Calculated properties

With PBE+D3(BJ), we obtain for InAs (F-43m) (at 3 GPa) a volume of 27.3 Å³/atom. Experiment gives InAs (F-43m) at ambient pressure a volume of 27.79 Å³/atom (diffraction).
Calculations on monoclinic Hg4S3Se (Pm) with r2SCAN meta-GGA yield a mean distance from the Hg site to its 4 nearest neighbours of 2.600 Å.
Calculations on orthorhombic Fe2SiP (Pmc2_1) (spins alternating (100) planes) with DFT (PBE) yield a density of states within about 0.2 eV of the Fermi level of 0.740 states/eV per atom, a largest spin moment on one atom of 0.000 μB and an energy relative to the ferromagnetic start of 3.16 meV per Fe atom.
With PBE+U, we obtain for Re3MoO12 (P4/mmm) a density of states within about 0.4 eV of the Fermi level of 0.197 states/eV per atom.
Calculations on tetragonal TaRuBa2O6 (P4/mmm) with DFT (PBEsol) yield a largest spin moment on one atom of 0.481 μB.
Calculations on orthorhombic SnS (Cmce) with r²SCAN+rVV10 yield a hole mass (harmonic mean over directions) of 0.227 m_e. In experiments on SnS (orthorhombic, Pnma), the hole mass is 0.95 m_e (density-of-states).
Calculations on ZnTe (P6422) with PBE+D3(BJ) yield a volume of 25.6 Å³/atom. As measured, ZnTe (F-43m) has a volume of 28.22 Å³/atom (diffraction).
With DFT (PBEsol), we obtain for Ba2ZrSnO6 (P4/mmm) a mean electron mass of 0.31 m_e.